DFT results

| crystal | space group | system | theory | cell volume per atom [A^3/atom] | expt. |
|---|---|---|---|---|---|
| NbO | Pm-3m | -0.5% uniaxial strain along [111] | DFT-HSE06 | 12.3 | unstrained NbO (Pm-3m): volume = 12.44 Å³/atom (diffraction) |
| Au$_4$Sn | I4/m | - | DFT-r2SCAN | 18.6 | - |
| Cd$_4$Hg$_2$STe$_5$ | P3m1 | biaxially strained by +2% in the (0001) plane | TM | 33.6 | - |
| Ga$_2$Al$_4$N$_3$As$_3$ | Pmm2 | - | DFT-HSE06 | 15.7 | - |